Simulation summary

CsKO8BrCl (No. 160) by MN12-SX -> calculated smallest valence-to-conduction band gap at the same k-point 6.190 eV, median optical transition energy E_med 14.43 eV
LiZnIn (No. 12) by PET-OMAD-S (machine-learned potential) -> atomic volume 18.1 Å3/atom
CaInCl6 (No. 225) by PBEsol -> softest optical mode frequency at q = 0 (negative if unstable) -27.94 1/cm
Rb2LaLuTe4 (P2/m) by SevenNet-0 (machine-learned potential) -> enthalpy of formation -1.44 eV atom⁻¹
FePt5 (No. 12), -1% biaxial strain parallel to (100) by PBEsol -> density of states within about 0.2 eV of the Fermi energy 1.018 states/eV per atom, spin polarisation near the Fermi level -9.15 %, maximum local spin moment 3.117 μ_B, elastic strain energy 2.912 meV per atom, mean in-plane stress (negative in compression) -3.405 GPa
MnFe2PtNi2 (No. 10) by PBEsol+DMFT -> maximum long-time d-shell magnetic moment in the paramagnetic phase 3.336 μ_B, max. d-shell μ_inst 3.542 μ_B
CsLiHgF6 (No. 162) by PET-MAD-S 1.6 (machine-learned potential) -> enthalpy of formation -1.80 eV atom⁻¹
Sn3GeO8 (No. 47), +0.5% biaxial strain parallel to (010) by LDA -> hole eff. mass (directional harmonic avg.) 1.646 mₑ
Sn2GePb (No. 122), +1.5% [001] uniaxial strain by HSE06 -> density of states within about 0.2 eV of the Fermi energy 0.037 states/eV per atom
Ag12Al5Zn (P-62m) by GAM -> atomic volume 17.3 Å3/atom
Ca4Bi2O (No. 139) by HSE12 -> calculated band gap 1.73 eV
CoNi4Cu3 (Cmmm), on the lattice of CoNi4Ag3 by HSE06 -> density of states within about 0.2 eV of the Fermi energy 0.320 states/eV per atom, spin polarisation near the Fermi level -2.64 %, maximum local spin moment 2.089 μ_B
CdPb3Se2Te2 (No. 160) by r²SCAN -> hole eff. mass (directional harmonic avg.) 0.303 mₑ
L12 Pt3Ag (No. 221), +0.5% [110] uniaxial strain by PBEsol (remark: doubtful) -> density of states within about 0.2 eV of the Fermi energy 0.917 states/eV per atom
Zr2O (P-3m1) by r²SCAN -> Debye temperature from elastic constants 492.5 K
ZrHfMoN3 (I4mm) by MACE-MPA-0 (machine-learned potential) -> K_0 289 GPa
MnCu14Sn (No. 123), with the lattice vectors of MnNi14Sn by r²SCAN -> density of states within about 0.4 eV of the Fermi energy 0.298 states/eV per atom, spin polarisation near the Fermi level -10.36 %, maximum local spin moment 3.950 μ_B
Pu2O2S (plutonium(III) oxysulfide) (No. 164), +1.6% [0001] uniaxial strain by MACE-MPA-0 (machine-learned potential) -> softest optical mode frequency at q = 0 (negative if unstable) 70.65 1/cm
Pb3MgS4 (No. 65) by MACE-MPA-0 (machine-learned potential) -> K_0 53 GPa
MoRu12 (Im-3) by PET-OMat-S (machine-learned potential) -> softest optical mode frequency at q = 0 (negative if unstable) 108.8 1/cm
Co2Al2Pb (P-3m1) by r²SCAN -> atomic volume 15.4 Å3/atom
cubic Laves phase HfCo2 by LDA -> atomic volume 12.6 Å3/atom; vs experiment: volume = 13.68 Å³/atom (diffraction)
Fe10SnPb (No. 12) by PBEsol -> enthalpy of formation 0.15 eV atom⁻¹
LaY2RhPd2Sn3 (Amm2) by r²SCAN -> density of states within about 0.2 eV of the Fermi energy 0.464 states/eV per atom